DFT results

| compound | symmetry | system | theory | remark | result | expt. |
|---|---|---|---|---|---|---|
| anatase-type ZrO₂ | - | +3% [001] uniaxial strain | WC | - | average volume per atom 14 Å3/atom | unstrained ZrO2 (P21/c): volume = 11.70 Å³/atom (diffraction) |
| lead telluride (PbTe) | - | 2D form | HSE06 | - | calculated energy band gap 1.2 eV | - |
| tin molybdenum oxide (SnMoO₅) | P2₁/m, monoclinic | - | rev-vdW-DF2 | - | ΔEf -1.9 eV/atom | - |
| Hf3ZrO8 | P-4m2 | +3% biaxial strain in the (100) plane, other dimensions held | PBEsol | - | E_strain 22.27 meV/atom; mean biaxial stress (tension positive) 10.29 GPa | - |
| AgAu2Pt | F-43m | - | RPBE | - | average volume per atom 18 Å3/atom | - |
| LuSmIn2 | Fm-3m | - | PBE+U | not the ground state | DOS near EF (about ±0.2 eV) 2.334 states/eV per atom; avg. Fermi velocity vF 1.626 10⁵ m/s; electron spin polarization in an energy window around EF 74.16 %; largest local magnetic moment (spin contribution) 5.499 μB | - |
| sodium magnesium arsenide (NaMgAs) | P4/nmm, tetragonal | (001) plane strained biaxially by -1.2% | GLLB-SC | - | calculated energy band gap 2.6 eV | - |
| ordered Cd₀.₂₅Zn₀.₇₅S₀.₅Te₀.₅ | Amm2, orthorhombic | Ima2 atomic arrangement | r²SCAN | doubtful: it includes the strain energy of another functional's geometry | energy relative to the Cmm2 ordering 3.239 meV/atom | - |